Computed values

Q: What does r2SCAN+rVV10 give for Ge5Te4Se (I4/mmm)?
A: The elastic shear modulus is 45.1 GPa, the Young's modulus is 106 GPa, the Poisson's ratio σ is 0.17, the ρ is 6.24 g cm⁻³, the bulk modulus is 53.8 GPa and the elastic anisotropy (universal index) is 1.7.
Experiment gives Ge5Te4Se (alloy, R3m) a bulk modulus of 45 GPa (synchrotron powder XRD in a diamond anvil cell).

Task: estimate the r²SCAN result for NbWMo$_{2}$ (P4/mmm, #123).
Answer: elastic shear modulus 117 GPa, Young's modulus 305 GPa, Poisson's ratio σ 0.31, ρ 12 g cm⁻³, bulk modulus 261 GPa and elastic anisotropy (universal index) 0.31

Task: estimate the r2SCAN+U result for Fe$_{2}$HfSnO$_{6}$ (P1, #1).
Answer: elastic shear modulus 77.7 GPa, Young's modulus 205 GPa, Poisson's ratio σ 0.32, ρ 7.20 g cm⁻³, bulk modulus 185 GPa and elastic anisotropy (universal index) 0.14

Task: estimate the r²SCAN result for BaCa$_{5}$Mg$_{6}$ (Cmmm, #65).
Answer: elastic shear modulus 13.5 GPa, Young's modulus 34.2 GPa, Poisson's ratio σ 0.26, ρ 2.03 g cm⁻³, bulk modulus 23.9 GPa and elastic anisotropy (universal index) 3.1

Task: estimate the r²SCAN result for YScCu$_{4}$ (Immm, #71).
Answer: elastic shear modulus 21.8 GPa, Young's modulus 60.7 GPa, Poisson's ratio σ 0.39, ρ 6.37 g cm⁻³, bulk modulus 89.0 GPa and elastic anisotropy (universal index) 0.51

Task: estimate the r²SCAN result for Sc$_{2}$RhZn (Pmma, #51).
Answer: elastic shear modulus 49.0 GPa, Young's modulus 128 GPa, Poisson's ratio σ 0.30, ρ 6.14 g cm⁻³, bulk modulus 108 GPa and elastic anisotropy (universal index) 0.46

Task: estimate the r²SCAN result for PdCu$_{6}$Au$_{5}$ (Immm, #71).
Answer: elastic shear modulus 47.2 GPa, Young's modulus 129 GPa, Poisson's ratio σ 0.37, ρ 14.3 g cm⁻³, bulk modulus 161 GPa and elastic anisotropy (universal index) 1.0

Task: estimate the r²SCAN result for TbScO3 (Pnma).
Answer: elastic shear modulus 90.1 GPa, Young's modulus 232 GPa, Poisson's ratio σ 0.29, ρ 6.79 g cm⁻³, bulk modulus 178 GPa and elastic anisotropy (universal index) 0.13

Q: What does r²SCAN give for Nb3CS3 (P21/m)?
A: The elastic shear modulus is 71.7 GPa, the Young's modulus is 175 GPa, the Poisson's ratio σ is 0.22, the ρ is 5.61 g cm⁻³, the bulk modulus is 104 GPa and the elastic anisotropy (universal index) is 0.19.

Q: What does r²SCAN give for Ni$_{3}$InAl$_{2}$ (P4/mmm, #123)?
A: The elastic shear modulus is 71.7 GPa, the Young's modulus is 187 GPa, the Poisson's ratio σ is 0.30, the ρ is 7.42 g cm⁻³, the bulk modulus is 159 GPa and the elastic anisotropy (universal index) is 0.90.

Q: What does r²SCAN give for BaMg$_{2}$GaSi (I4mm, #107)?
A: The elastic shear modulus is 38.4 GPa, the Young's modulus is 90.6 GPa, the Poisson's ratio σ is 0.18, the ρ is 3.80 g cm⁻³, the bulk modulus is 47.3 GPa and the elastic anisotropy (universal index) is 0.27.

Q: What does r2SCAN+U give for NiTe$_{2}$O$_{5}$ (Pnma, #62)?
A: The elastic shear modulus is 26.8 GPa, the Young's modulus is 69.6 GPa, the Poisson's ratio σ is 0.30, the ρ is 5.68 g cm⁻³, the bulk modulus is 56.3 GPa and the elastic anisotropy (universal index) is 0.74.
In experiments on it, the density is 5.71 g/cm³ (single crystal).

Q: What does r²SCAN give for LaYNiCu (Amm2, #38)?
A: The elastic shear modulus is 16.5 GPa, the Young's modulus is 45.3 GPa, the Poisson's ratio σ is 0.38, the ρ is 6.50 g cm⁻³, the bulk modulus is 60.0 GPa and the elastic anisotropy (universal index) is 0.38.

Q: What does r2SCAN+U give for BaV(AsO$_{4}$)$_{2}$ (C2/m, #12)?
A: The elastic shear modulus is 40.8 GPa, the Young's modulus is 99.4 GPa, the Poisson's ratio σ is 0.22, the ρ is 4.47 g cm⁻³, the bulk modulus is 51.5 GPa and the elastic anisotropy (universal index) is 0.79.

Task: estimate the r²SCAN result for Ba$_{2}$PdAu$_{3}$Al$_{4}$ (P-4m2, #115).
Answer: elastic shear modulus 20.8 GPa, Young's modulus 56.7 GPa, Poisson's ratio σ 0.36, ρ 8.02 g cm⁻³, bulk modulus 69.1 GPa and elastic anisotropy (universal index) 1.1

Q: What does r²SCAN give for Fe$_{3}$Rh$_{2}$Ir$_{4}$ (C2/m, #12)?
A: The elastic shear modulus is 135 GPa, the Young's modulus is 346 GPa, the Poisson's ratio σ is 0.28, the ρ is 15.6 g cm⁻³, the bulk modulus is 264 GPa and the elastic anisotropy (universal index) is 0.67.

Q: What does r²SCAN give for BaMgCr$_{2}$O$_{8}$ (P-3m1, #164)?
A: The elastic shear modulus is 28.6 GPa, the Young's modulus is 74.8 GPa, the Poisson's ratio σ is 0.31, the ρ is 3.52 g cm⁻³, the bulk modulus is 63.0 GPa and the elastic anisotropy (universal index) is 0.61.

Task: estimate the r²SCAN result for Eu2Mg3H10 (C2/m).
Answer: elastic shear modulus 27.7 GPa, Young's modulus 69.3 GPa, Poisson's ratio σ 0.25, ρ 3.89 g cm⁻³, bulk modulus 46.2 GPa and elastic anisotropy (universal index) 0.32

Q: What does r²SCAN give for CaIrPt (Imma, #74)?
A: The elastic shear modulus is 77.6 GPa, the Young's modulus is 202 GPa, the Poisson's ratio σ is 0.30, the ρ is 13 g cm⁻³, the bulk modulus is 166 GPa and the elastic anisotropy (universal index) is 0.32.

Task: estimate the r2SCAN+rVV10 result for Ca$_{2}$SnTe$_{3}$ (P-3m1, #164).
Answer: elastic shear modulus 26.6 GPa, Young's modulus 66.1 GPa, Poisson's ratio σ 0.24, ρ 5.00 g cm⁻³, bulk modulus 42.8 GPa and elastic anisotropy (universal index) 1.2

Q: What does r²SCAN give for Mg$_{3}$PN (Pnma, #62)?
A: The elastic shear modulus is 75.7 GPa, the Young's modulus is 180 GPa, the Poisson's ratio σ is 0.19, the ρ is 2.72 g cm⁻³, the bulk modulus is 95.8 GPa and the elastic anisotropy (universal index) is 0.11.

Task: estimate the r²SCAN result for Fe2P-type Pd$_{2}$Ge.
Answer: elastic shear modulus 43.0 GPa, Young's modulus 119 GPa, Poisson's ratio σ 0.38, ρ 10.5 g cm⁻³, bulk modulus 165 GPa and elastic anisotropy (universal index) 1.9
When it is measured, the density is 10.69 g/cm³ (Fe2P type, X-ray density).

Task: estimate the r²SCAN result for Zr4Al3C6 (P63/mmc).
Answer: elastic shear modulus 167 GPa, Young's modulus 396 GPa, Poisson's ratio σ 0.18, ρ 5.36 g cm⁻³, bulk modulus 208 GPa and elastic anisotropy (universal index) 0.03

Task: estimate the r²SCAN result for La2ZnSnS5 (Cmc21).
Answer: elastic shear modulus 27.4 GPa, Young's modulus 72.3 GPa, Poisson's ratio σ 0.32, ρ 4.95 g cm⁻³, bulk modulus 62.9 GPa and elastic anisotropy (universal index) 1.5